{"formula": "BaPbHfZrO6", "sg": "Pmmm", "xc": "WC", "calculated lowest direct bandgap [eV]": 3.613}
{"formula": "ordered Ge1.5Si1.5N4", "sg": "R3, #146", "xc": "LDA", "cell parameter a [Å]": 9.341, "unit-cell edge length c [Å]": 5.736, "mass density [g/cc]": 4.761, "average nearest-neighbor distance ⟨dNN⟩ [Å]": 1.759, "shortest bond length from Si to its first coordination sphere [Å]": 1.727, "d_max from Si to its first coordination shell [Å]": 1.780}
{"formula": "Cd4ZnS3Se2", "sg": "R3m", "case": "+2.4% biaxial strain in the (0001) plane, other dimensions held", "xc": "MACE-MPA-0 (machine-learned potential)", "E_strain [meV per atom]": 9.524, "average in-plane normal stress (+ tensile, − compressive) [GPa]": 2.273}
{"formula": "GeSiO4", "sg": "Cmmm", "xc": "PW91", "Debye temperature derived from elastic moduli [K]": 887.2}
{"formula": "BrNa", "sg": "Pm-3m, #221", "xc": "PET-MAD-S 1.6 (machine-learned potential)", "mean atomic volume [Å^3/atom]": 25.0, "experiment": "BrNa (Fm-3m): volume = 26.64 Å³/atom (diffraction)"}
{"formula": "cubic perovskite CdCl3Rb", "case": "at the lattice parameters of CsCdCl3", "xc": "r2SCAN+rVV10", "B0 [GPa]": 34}
{"formula": "O2Ti", "sg": "P3221, #154", "case": "-1.2% isotropic strain within the (11-20) plane", "xc": "PET-OMAD-S (machine-learned potential)", "E_strain [meV per atom]": 1.447, "average in-plane normal stress (+ tensile, − compressive) [GPa]": -0.600}
{"formula": "CdMnTe2", "sg": "I-42d, #122", "case": "at a pressure of 1.5 GPa", "xc": "GGA-PBEsol", "mean atomic volume [Å^3/atom]": 31.1}
{"formula": "Cd3SeTe2", "sg": "P3m1", "case": "-3.6% uniaxial strain along [0001]", "xc": "HSE06@PBE", "calculated lowest direct bandgap [eV]": 1.153}
{"formula": "TaNbN", "sg": "P3m1", "xc": "GGA-PBEsol", "mean atomic volume [Å^3/atom]": 13.3}
{"formula": "Cs2PdI6", "sg": "Fm-3m", "case": "-1% uniaxial strain along [110]", "xc": "GGA-PBEsol", "mean atomic volume [Å^3/atom]": 38.7}
{"formula": "ordered Sn0.5Ge0.5S0.25Se0.75", "case": "two-dimensional crystal, biaxial in-plane strain ε = +0.5%", "xc": "LDA (VWN)", "calculated lowest direct bandgap [eV]": 1.010}
{"formula": "ordered PbZr0.5Ti0.5O3", "sg": "P4mm, #99", "xc": "GGA-PBEsol", "remark": "doubtful", "electron band mass [m_e]": 0.83}
{"formula": "AuNaSe", "sg": "P4/nmm, #129", "xc": "WC", "remark": "without LO-TO splitting", "top zone-centre optical mode [1/cm]": 183}
{"formula": "In4AlAs5", "sg": "R3m", "case": "on the lattice of In4AlP5", "xc": "GGA-PBEsol", "electron band mass [m_e]": 0.04}
{"formula": "ordered VTa0.5Nb0.5O4", "sg": "C2/m, #12", "case": "uniaxially strained by -1.5% along [100]", "xc": "MACE-MPA-0 (machine-learned potential)", "mean atomic volume [Å^3/atom]": 11.5}